Calculated properties

We ran r2SCAN on orthorhombic ordered Ta0.5Nb0.5P [Imm2, orthorhombic] (ε_[010] = +1.5%, uniaxial) and found that its strain energy E_s is 3.046 meV atom⁻¹ and its σ_uniaxial (tensile > 0) is 3.893 GPa. We ran PBE+U on Zn4V2O9 [P-3c1] and found that its highest spin magnetic moment among all atomic sites is 0.000 μ_B. When trigonal ordered W0.5Mo0.5N [P-3m1, trigonal] is calculated with SevenNet-l3i5 (machine-learned potential), the Hill shear modulus is 123.1 GPa, the Hill Young's modulus E_H is 327.3 GPa, the single-crystal elastic constant C11 is 472.5 GPa, the single-crystal elastic constant C12 is 246.7 GPa, the single-crystal elastic constant C13 is 210.6 GPa and the single-crystal elastic constant C33 is 617.8 GPa. When cubic WO3 is calculated with PBEsol, the volume per atom is 13.7 Å³ per atom. In the lab, WO3 (P21/c) shows a volume of 13.22 Å³/atom (diffraction). We ran r2SCAN on orthorhombic W2Nb3 [Fmmm, orthorhombic] and found that its mass density is 12.60 g/cm^3, its mean NN distance is 2.755 angstrom, its lattice parameter a is 3.224 angstrom, its b is 4.563 angstrom, its c-axis length is 23.17 angstrom and its mean bond length between the Nb site and its 8 nearest neighbours is 2.834 angstrom. We ran PW91 on rhombohedral ordered In0.4Ga0.6P [R3m, rhombohedral] and found that its volume per atom is 23.4 Å³ per atom. When Sn [Pm-3m] is calculated with PBEsol, the bulk modulus B is 56 GPa. Experiment gives Sn (I41/amd) a bulk modulus of 54.2 GPa (isothermal). When trigonal HgBe3S4 [P3m1, trigonal] is calculated with PBE, the calculated smallest direct gap is 1.036 eV. When B20 RuSi is calculated with PW91, the calculated E_g is 0.24 eV. When RuSi (P213) is measured, the band gap is 0.31 eV (activated resistivity). When rhombohedral ordered Cd0.5Zn0.5O [R3m, rhombohedral] (+3% (10-10) biaxial strain) is calculated with PET-MAD-S 1.6 (machine-learned potential), the lowest zone-center optical phonon frequency (negative if imaginary) is 59.74 1/cm. When a 2D sheet of MoReS4 is calculated with PET-OMAD-S (machine-learned potential), the lowest zone-center optical phonon frequency (negative if imaginary) is 101.7 1/cm. We ran PBEsol on GdCu5 [P6/mmm] (+1% uniaxial strain along [11-20]) and found that its net magnetic moment μ is 1.20 μ_B/atom. We ran PBEsol on monoclinic ordered Sn0.5Ge0.5 [C2/m, monoclinic] and found that its volume per atom is 22.6 Å³ per atom. We ran EAM (force field) on orthorhombic Fe6CoPd [Amm2, orthorhombic] and found that its volume per atom is 11.9 Å³ per atom. When ZrTl [P4/nmm] (on the lattice of ZrAg) is calculated with rev-vdW-DF2, the calculated E_g is 0.00 eV. We ran PBE on TiSi [Cmmm] and found that its bulk modulus B is 130 GPa. We ran PBE on cubic TiTaCu2 [Fm-3m, cubic] and found that its bulk modulus B is 158 GPa. When rhombohedral Nb2Co3Ag [R-3m, rhombohedral] is calculated with optB88-vdW (remark: doubtful: it includes the strain energy of another functional's geometry), the formation enthalpy is 0.18 eV per atom. When monoclinic ordered Si0.25Ge0.75O2 [C2, monoclinic] (ε_[100] = +3%, uniaxial) is calculated with optB88-vdW, the m_h* (harmonic average over directions) is 2.829 m_0. We ran optB86b-vdW on cubic MnZn [Pm-3m, cubic] and found that its volume per atom is 13.0 Å³ per atom. Experimentally, it has a volume of 14.47 Å³/atom (diffraction). We ran PBEsol on a sheet of NbS2 and found that its E_vac − E_F is 6.11 eV. We ran PBE on a 2D sheet of HfSnS2Se2 and found that its lattice parameter a is 3.703 angstrom, its b is 6.572 angstrom, its mean NN distance is 2.620 angstrom and its vertical distance between the top and bottom atoms is 3.279 angstrom. We ran PBEsol on PbCdSeTe [P3m1] and found that its m_h* (harmonic average over directions) is 0.375 m_0. We ran SevenNet-0 (machine-learned potential) on MoRhNi2 [P3m1] and found that its Hill shear modulus is 51.26 GPa, its Hill Young's modulus E_H is 144.5 GPa, its single-crystal elastic constant C11 is 352.5 GPa, its single-crystal elastic constant C12 is 282.9 GPa, its single-crystal elastic constant C13 is 176.5 GPa and its single-crystal elastic constant C33 is 412.3 GPa. We ran PET-OMat-S (machine-learned potential) on monoclinic Ag4CuNiSn2 [Pm, monoclinic] and found that its volume per atom is 17.5 Å³ per atom. When CsPbClBr2 [P4/mmm] is calculated with PBEsol (remark: doubtful: it includes the strain energy of another functional's geometry), the formation enthalpy is -1.45 eV per atom. We ran SevenNet-l3i5 (machine-learned potential) on WMo2N3 [P-6m2] (-3% uniaxial strain along [0001]) and found that its volume per atom is 10.2 Å³ per atom. We ran PBE+D3(BJ) on trigonal ordered GaSe0.25S0.75 [P3m1, trigonal] (ε_[1-100] = +1.2%, uniaxial) and found that its lattice parameter a is 3.680 angstrom, its c-axis length is 15.54 angstrom, its mass density is 4.169 g/cm^3, its mean NN distance is 2.389 angstrom, its minimum distance from Se to its nearest neighbors is 2.450 angstrom and its maximum distance from Se to its first-shell neighbors is 2.455 angstrom. We ran revTPSS on rhombohedral ordered MnS0.5Te0.5 [R3m, rhombohedral] (sheared by +1.5% between the [0001] and [11-20] axes) and found that its N(E) within ~0.2 eV of E_F is 0.362 states/eV per atom, its Fermi-surface average of v_F is 1.902 10⁵ m/s, its spin polarization near the Fermi level is -45.50 % and its highest spin magnetic moment among all atomic sites is 4.369 μ_B. We ran rSCAN on rock-salt TiN [Fm-3m, cubic] and found that its bulk modulus B is 312 GPa. Experiment gives TiN (Fm-3m) a bulk modulus of 277 GPa. We ran PBE on hexagonal NbMoN2 [P-6m2, hexagonal] and found that its lattice parameter a is 2.924 angstrom, its c-axis length is 11.32 angstrom, its mass density is 8.594 g/cm^3 and its mean NN distance is 2.196 angstrom. We ran r2SCAN on monoclinic YGa3Al4N8 [Cm, monoclinic] and found that its m_h* (harmonic average over directions) is 3.138 m_0.